First-principles data

When NaCl-type ZrAs is calculated with SCAN, the volume per atom is 20.2 Å³ per atom. When ZrAs (P63/mmc) is measured, the volume is 20.16 Å³/atom (diffraction).
We ran LDA on ordered Mg0.5Zn0.5O (space group Cm) (+0.75% strain applied along the [100] axis) and found that its volume per atom is 11.7 Å³ per atom.
When FeAs (space group Fm-3m) is calculated with PET-OMat-S (machine-learned potential) (remark: not the ground state), the volume per atom is 15.1 Å³ per atom. In the lab, FeAs (Pnma) shows a volume of 13.81 Å³/atom (diffraction).
We ran r2SCAN on SnGeSi2O8 (space group P1) (+0.75% strain applied along the [001] axis) and found that its volume per atom is 17.9 Å³ per atom.
We ran SevenNet-0 (machine-learned potential) on HfZrTi2Si4 (space group Pm) (+1.2% (001) biaxial strain) and found that its volume per atom is 16.5 Å³ per atom.
When BiPd (space group R-3m) is calculated with MACE-MPA-0 (machine-learned potential), the volume per atom is 23.0 Å³ per atom. Experimentally, BiPd (P63/mmc) has a volume of 22.04 Å³/atom (diffraction).
When CoFe (space group Pm-3m) is calculated with PBEsol, the volume per atom is 10.9 Å³ per atom. Experimentally, CoFe (Pm-3m) has a volume of 11.66 Å³/atom (diffraction).
We ran PET-MAD-S 1.6 (machine-learned potential) on antifluorite Rb2S and found that its volume per atom is 38.9 Å³ per atom. When it is measured, the volume is 37.31 Å³/atom (diffraction).
We ran rev-vdW-DF2 on MnBiTe3 (space group C2/m) and found that its volume per atom is 29.9 Å³ per atom.
We ran PBEsol on Ca2LaSiP (space group P4mm) and found that its volume per atom is 31.5 Å³ per atom.
We ran PBEsol on Sn2RuTaO6 (space group Fm-3m) and found that its volume per atom is 12.5 Å³ per atom.
We ran LDA on ordered GaTe0.5Se0.5 (space group R3m) and found that its volume per atom is 26.1 Å³ per atom.
We ran PET-MAD-S 1.6 (machine-learned potential) on Sc4AlN5 (space group R-3m) (+2.4% uniaxial strain along [0001]) and found that its volume per atom is 10.8 Å³ per atom.
We ran PBE+D3(BJ) on ordered AlTe0.5Se0.5 (space group R3m) and found that its volume per atom is 27.4 Å³ per atom.
When γ-GeTe is calculated with r2SCAN+rVV10, the volume per atom is 26.9 Å³ per atom. In experiments on GeTe (Fm-3m), the volume is 27.27 Å³/atom (diffraction).
When ScAlO3 (space group Cc) is calculated with BLYP, the volume per atom is 15.1 Å³ per atom. Experiment gives ScAlO3 (Pnma) a volume of 9.30 Å³/atom (293 K, diffraction).